| Compound | Space group | Case | Functional | Average volume per atom [Å³ per atom] | observed |
|---|---|---|---|---|---|
| rhombohedral Zn$_{2}$SSe | R3m | pressure: 1 GPa | DFT-PBEsol | 20.4 | - |
| tetragonal ZnLa$_{2}$SiO$_{6}$ | P4/mmm | - | MACE-MPA-0 (machine-learned potential) | 11.5 | - |
| tetragonal TiSnBa$_{2}$O$_{6}$ | P4/mmm | pressure: 8 GPa | CHGNet 0.3.0 (machine-learned potential) | 13.3 | - |
| monoclinic Fe$_{4}$SrKAs$_{4}$ | C2/m | - | SevenNet-l3i5 (machine-learned potential) | 19.0 | - |
| Cu3Au-type MnPt$_{3}$ | - | ferromagnetic | DFT (LDA) | 14.2 | MnPt3 (Pm-3m): volume = 14.83 Å³/atom (diffraction) |
| orthorhombic InF$_{3}$ | Pnma | - | PET-OMAD-S (machine-learned potential) | 11.6 | InF3 (R-3c): volume = 15.19 Å³/atom (diffraction) |
| AgCuNiIn | F-43m | - | DFT-r2SCAN | 15.0 | - |
| monoclinic ZrHf$_{3}$S$_{8}$ | C2/m | +3% uniaxial deformation along [001] | CHGNet 0.3.0+D3(BJ) (machine-learned potential) | 22.3 | - |
| L10 NiFe | P4/mmm | - | PBE+rVV10L | 11.2 | volume = 11.49 Å³/atom (diffraction) |
| orthorhombic SiGeN$_{2}$F$_{2}$ | Cmmm | pressure: 6 GPa | PBE+D3(BJ) | 9.7 | - |
| rhombohedral SnZn$_{2}$SiO$_{6}$ | R3 | +1% equibiaxial strain in (0001) | rigid-ion Morse (force field) | 10.3 | - |
| BaSrZr2O6 | Cmmm | - | DFT-r2SCAN | 14.5 | - |
| tetragonal Pb$_{3}$S$_{2}$Se | I4/mmm | - | DFT-PBE | 28.1 | - |
| rhombohedral GaCuO$_{2}$ | R3m | - | SevenNet-l3i5 (machine-learned potential) | 12.4 | GaCuO2 (R-3m): volume = 11.32 Å³/atom (diffraction) |
| In5P2As2Sb | Imm2 | +3% biaxial strain in the (001) plane | PET-OMAD-S+D3(BJ) (machine-learned potential) | 27.8 | - |
| Co4AlSi4 | P4/mmm | - | DFT-PBE | 11.7 | - |